Calculated properties

[GGA-PBEsol] Pd₆PTe₂ (I4mm, tetragonal) (remark: without LO-TO splitting): highest zone-center phonon frequency = 222 cm-1
[SevenNet-l3i5 (machine-learned potential)] La₆GaPb₂ (Amm2, orthorhombic) (remark: doubtful: it relaxed to a cell whose proportions differ from the given one's by over 8%; without LO-TO splitting): highest zone-center phonon frequency = 141 cm-1
[GGA-PBEsol] SrPdP (P6₃/mmc, hexagonal) (remark: without LO-TO splitting): highest zone-center phonon frequency = 317 cm-1
[PET-OMAD-S (machine-learned potential)] SrSc₄Ga₅ (P4/mmm, tetragonal) (remark: without LO-TO splitting): highest zone-center phonon frequency = 234 cm-1
[HSE] ReCo₃ (P6₃/mmc, hexagonal) (remark: doubtful; without LO-TO splitting): highest zone-center phonon frequency = 309 cm-1
[r²SCAN] SrCd5 (F-43m) (remark: without LO-TO splitting): highest zone-center phonon frequency = 167 cm-1
[GGA-PBEsol] Na₂FeC₅N₆H₄O₃ (Pnnm, orthorhombic), -1% biaxial strain in the (001) plane (remark: without LO-TO splitting): highest zone-center phonon frequency = 3674 cm-1; vs expt.: unstrained Na2FeC5N6H4O3 (Pnnm): highest zone-centre phonon = 3630 cm⁻¹ (FTIR)
[PET-OMat-S (machine-learned potential)] Ag₂HgSnSe₂Te₂ (C2, monoclinic) (remark: without LO-TO splitting): highest zone-center phonon frequency = 200 cm-1
[PET-OMat-S (machine-learned potential)] ScRhGeAl4 (P4/mmm) (remark: without LO-TO splitting): highest zone-center phonon frequency = 352 cm-1
[optPBE-vdW] C₁₂H₄I₄O₂S₄ (P1̄, triclinic), at 8 GPa (remark: without LO-TO splitting): highest zone-center phonon frequency = 3195 cm-1
[PET-OMat-S (machine-learned potential)] CaLaGaSi (Amm2, orthorhombic) (remark: without LO-TO splitting): highest zone-center phonon frequency = 270 cm-1
[rev-vdW-DF2] HSbSe₂ (C2/m, monoclinic) (remark: without LO-TO splitting): highest zone-center phonon frequency = 2189 cm-1
[SevenNet-l3i5 (machine-learned potential)] rock-salt NbC (Fm3̄m, cubic) (remark: without LO-TO splitting): highest zone-center phonon frequency = 457 cm-1; vs expt.: zone-centre TO phonon = 17 THz, or 567 cm⁻¹ (zone-centre optical mode, TO and LO not distinguished)
[MACE-MPA-0 (machine-learned potential)] Li₂KAsI₆ (R3̄, rhombohedral) (remark: without LO-TO splitting): highest zone-center phonon frequency = 228 cm-1
[GGA-PBEsol] InGa2BAs4 (P-4m2) (remark: without LO-TO splitting): highest zone-center phonon frequency = 562 cm-1
[PET-OMAD-S (machine-learned potential)] NbW₂Pt₂Al₄ (C222, orthorhombic) (remark: without LO-TO splitting): highest zone-center phonon frequency = 371 cm-1
[PET-MAD-S 1.6 (machine-learned potential)] B3Al4As6Sb (Imm2) (remark: without LO-TO splitting): highest zone-center phonon frequency = 617 cm-1
[r²SCAN] Rb₂PdS₂ (Cmc2₁, orthorhombic) (remark: without LO-TO splitting): highest zone-center phonon frequency = 319 cm-1
[GGA-PBEsol] SrEu₃Mg₄ (P4/mmm, tetragonal) (remark: without LO-TO splitting): highest zone-center phonon frequency = 185 cm-1
[PET-OMat-S (machine-learned potential)] VFe₂Ge (I4/mmm, tetragonal) (remark: without LO-TO splitting): highest zone-center phonon frequency = 276 cm-1
[GGA-PBEsol] Na₂MgI₄ (Cmmm, orthorhombic) (remark: without LO-TO splitting): highest zone-center phonon frequency = 232 cm-1
[rVV10] C₂₄H₁₂B₂N₄S₄ (P1̄, triclinic), at 0.5 GPa (remark: without LO-TO splitting): highest zone-center phonon frequency = 3135 cm-1
[GGA-PBEsol] LaSH (P6̄m2, hexagonal) (remark: without LO-TO splitting): highest zone-center phonon frequency = 1132 cm-1
[PET-OMAD-S (machine-learned potential)] Ta₅WSi₈ (Amm2, orthorhombic) (remark: without LO-TO splitting): highest zone-center phonon frequency = 348 cm-1
[PET-OMat-S (machine-learned potential)] Na2InAlTe4 (I-4) (remark: doubtful: it relaxed to a cell whose proportions differ from the given one's by over 8%; without LO-TO splitting): highest zone-center phonon frequency = 300 cm-1
[MACE-MPA-0 (machine-learned potential)] La2Mo2Al2C (C2/m) (remark: without LO-TO splitting): highest zone-center phonon frequency = 574 cm-1
[PET-OMat-S (machine-learned potential)] TiVWCo9 (R3m) (remark: without LO-TO splitting): highest zone-center phonon frequency = 295 cm-1
[PET-MAD-S 1.6 (machine-learned potential)] ScAg₅ (C2/m, monoclinic) (remark: without LO-TO splitting): highest zone-center phonon frequency = 207 cm-1
[GGA-PBEsol] Ir₂NiSn (P4/mmm, tetragonal) (remark: without LO-TO splitting): highest zone-center phonon frequency = 224 cm-1
[GGA-PBEsol] Ag₅Au₃ (P2/m, monoclinic) (remark: without LO-TO splitting): highest zone-center phonon frequency = 168 cm-1
[MACE-MPA-0 (machine-learned potential)] Fe₃Pt₂Ni₅ (P3m1, trigonal) (remark: without LO-TO splitting): highest zone-center phonon frequency = 255 cm-1
[r²SCAN+D3(BJ)-ATM] Ba₂Si₃O₈ (P2₁, monoclinic) (remark: without LO-TO splitting): highest zone-center phonon frequency = 1166 cm-1